According to PBEsol, NbTaCSi in R3m has a density of states within about 0.2 eV of the Fermi level of 0.673 states/eV per atom and a mean Fermi velocity of 4.969 10⁵ m/s.
According to SevenNet-l3i5 (machine-learned potential), SnGe3Si2N8 in No. 6 ((001) biaxial strain, ε = +2.4%) has a volume of 13.0 Å³/atom.
According to PET-MAD-S 1.6 (machine-learned potential), HfZr3CN3 in R3m has a shear modulus (Hill average) of 142.6 GPa, a Young's modulus (Hill average) of 347.4 GPa, an elastic constant C11 of 390.3 GPa, an elastic constant C12 of 104.3 GPa, an elastic constant C13 of 126.3 GPa and an elastic constant C33 of 352.7 GPa.
At the LAK level, a nanosheet of PbSe (lead selenide) (+1% in-plane biaxial strain) shows an electron affinity of 2.73 eV.
According to r2SCAN, RuRhGa2 in P4/mmm has a density of states within about 0.2 eV of the Fermi level of 0.290 states/eV per atom and a mean Fermi velocity of 7.343 10⁵ m/s.
According to r2SCAN, Nb3W3C5 (niobium tungsten carbide) in No. 8 ((001) biaxial strain, ε = +1.6%) has a volume of 11.9 Å³/atom.
According to LDA, FeB-type TiSi in Pnma has a volume of 14.1 Å³/atom.
At the PBE level, Al3PAs2 in I-4m2 shows a calculated smallest direct gap of 1.841 eV.
According to LAK, matlockite (PbFCl) in No. 129 has a volume of 20.8 Å³/atom. Experimentally, it has a volume of 20.31 Å³/atom (diffraction).
According to MACE-MPA-0 (machine-learned potential), Cd3In2GeO8 in Cm has an energy of formation of -1.39 eV/atom.
According to PBEsol, HfTi5N6 (hafnium titanium nitride) in No. 10 ((001) in-plane biaxial strain of -3.6%, no out-of-plane cell relaxation) has a mean distance to the nearest neighbour of 2.055 Å, a shortest distance from Hf to its first shell of neighbours of 2.127 Å and a longest distance from Hf to its first shell of neighbours of 2.135 Å.
According to LDA, Ca3Cu2O4Cl2 in No. 139 (uniaxial strain ε = +1.2% along [001]) has a density of states within about 0.4 eV of the Fermi level of 0.141 states/eV per atom.
At the PBEsol level, inverse trirutile Fe2TeO6 ((100)-layered antiferromagnetic order) shows a density of 5.851 g/cm³ and a mean distance to the nearest neighbour of 1.957 Å.
According to PBE, MoNbCN in R3m (at 6 GPa) has a lattice constant a of 3.118 Å, a lattice constant c of 15.20 Å, a density of 8.366 g/cm³, a mean distance to the nearest neighbour of 2.135 Å, a shortest distance from Nb to its first shell of neighbours of 2.182 Å and a longest distance from Nb to its first shell of neighbours of 2.201 Å.
At the PBE+D3(BJ) level, Hf5S2Se8 in P-3m1 shows an energy of formation of -1.41 eV/atom.
According to PBE+D3(BJ), ordered W0.25Mo0.75Se2 in No. 187 (uniaxial strain ε = -0.5% along [1-100]) has a lattice constant a of 3.266 Å, a lattice constant c of 25.51 Å, a density of 7.751 g/cm³, a mean distance to the nearest neighbour of 2.524 Å, a shortest distance from W to its first shell of neighbours of 2.530 Å and a longest distance from W to its first shell of neighbours of 2.534 Å.
At the PBE level, CsKSnCl6 (cesium potassium tin chloride) in No. 216 (uniaxial [001] strain of -2.4%, laterally clamped) (remark: doubtful) shows a hole mass (harmonic mean over directions) of 1.787 m_e.
At the rVV10 level, ordered W0.5Mo0.5O3 in No. 6 (uniaxial [010] strain of +2.4%, laterally clamped) shows a calculated smallest direct gap of 2.229 eV.
According to PBEsol+D3(BJ), Cd3PbS4 (cadmium lead sulfide) in No. 38 has a calculated band gap of 0.51 eV.
According to PBEsol, Ba2SnPbO6 (barium tin lead oxide) in No. 123 has a shear modulus (Hill average) of 79.69 GPa, a Young's modulus (Hill average) of 198.0 GPa, a Poisson's ratio (Hill average) of 0.242, a longitudinal speed of sound in a polycrystal of 5.489 km/s, a transverse speed of sound in a polycrystal of 3.201 km/s and an elastic Debye temperature of 429.8 K.
According to r2SCAN, TiIn in R-3m has a density of states within about 0.2 eV of the Fermi level of 1.004 states/eV per atom and a mean Fermi velocity of 2.888 10⁵ m/s.
At the AM05 level, CuGe2 (copper germanide) in No. 140 (initialized in the I4/mcm phase) (remark: doubtful: it includes the strain energy of another functional's geometry) shows an energy relative to the Fmmm structure of 2.62 meV/atom.
At the PBE level, a nanosheet of ScGe2SbS5 (uniaxially strained by -1% along a shortest lattice vector) shows an energy relative to the unstrained cell of -0.789 meV/atom and a uniaxial stress, positive in tension of -0.840 N/m.
According to PBE, MgCu3O4 (magnesium copper oxide) in No. 215 (under 16 GPa) has a calculated band gap of 0.00 eV.